formula, symmetry, system, method, remark, result, experimental value
ZrTeSe, P3m1, -, LDA, -, enthalpy of formation -1.12 eV per atom, -
CdI2-type HfSe2, -, -3% biaxial strain in the (0001) plane, HSE03, "doubtful: the step to a band edge, which was taken from another method's bands, may not hold here", calculated VBM–CBM gap 0.22 eV, unstrained HfSe2 (P-3m1): band gap = 1.1 eV